Computed values

Q: What does MACE-MPA-0 (machine-learned potential) give for B2 CaO (2 GPa)?
A: The volume is 12.5 Å³/atom.
In experiments on CaO (Fm-3m) at ambient pressure, the volume is 13.92 Å³/atom (298 K, diffraction).

Task: estimate the r²SCAN result for Al3Ga4In3P4Sb6 in Cm (3 GPa).
Answer: calculated smallest direct gap 0.413 eV

Q: What does optB86b-vdW give for HfMnCoPt in Pmmm (+0.5% biaxial strain in the (001) plane)?
A: The density of states within about 0.2 eV of the Fermi level is 0.659 states/eV per atom, the mean Fermi velocity is 3.535 10⁵ m/s, the spin polarisation near the Fermi level is -62.87 % and the largest spin moment on one atom is 3.045 μB.

Q: What does HSE give for CrMn2Cl6 in C2/m?
A: The largest spin moment on one atom is 4.483 μB.

Q: What does SevenNet-0 (machine-learned potential) give for GeNiTa in P-62m?
A: The bulk modulus is 172 GPa.

Q: What does optB88-vdW give for CSn in P63mc (under uniaxial strain of +1.6% in the [11-20] direction, other dimensions fixed)?
A: The mean electron mass is 0.09 m_e.

Q: What does r²SCAN give for BBi2K3 in C2/c (remark: doubtful)?
A: The mean electron mass is 0.73 m_e.

Task: estimate the r²SCAN result for CdMgTe2 in Amm2 (under uniaxial strain of +3% in the [010] direction, other dimensions fixed).
Answer: onset of strong absorption (10 per μm) 2.786 eV, reflectance at 589 nm 22.28 %, refractive index at 589 nm 2.776, extinction coefficient at 589 nm 0.172, refractive index at 193 nm 1.699 and extinction coefficient at 193 nm 2.486

Task: estimate the GGA-PBEsol result for Al5As2In2P5 in R3m.
Answer: energy of formation -0.41 eV/atom

Q: What does SOGGA11 give for Ca3CdZn3 in Imm2?
A: The calculated band gap is 0.00 eV.

Task: estimate the r²SCAN result for AlBNa2Se4 in I-4.
Answer: hole mass (harmonic mean over directions) 0.533 m_e

Task: estimate the rVV10 result for C8H6Se2 in P21/c (at 3 GPa).
Answer: calculated smallest direct gap 2.204 eV

Task: estimate the DFT-LDA result for Zn3Sn5 in Pmmm.
Answer: volume 21.7 Å³/atom

Q: What does GGA-PBEsol give for NaO6Ta2Ti in Fm-3m?
A: The net moment is 0.22 μB/atom.

Task: estimate the r²SCAN result for CoCuSn2 in P-3m1.
Answer: density of states within about 0.2 eV of the Fermi level 0.587 states/eV per atom and mean Fermi velocity 6.068 10⁵ m/s

Task: estimate the HSE06+BSE result for Cd3F6S2Si in P-3m1 (same cell size and shape as Hg3SiS2F6).
Answer: refractive index at 589 nm with excitons 2.007